Calculated properties

Cu₃PS₄ (#215) was studied in hybrid DFT (HSE06), where its theoretical electronic band gap equals 0.80 eV. Within DFT (r2SCAN), F₅Pb₂Rb (#140) is found to have a theoretical electronic band gap of 4.46 eV. Within DFT (r2SCAN), NiTh2N3 (Immm) is found to have a theoretical electronic band gap of 0.00 eV. delafossite AgScO2 (R-3m) was studied in hybrid DFT (HSE06), where its theoretical electronic band gap equals 3.53 eV. When it is measured, the optical gap is 3.8 eV (powder, diffuse reflectance).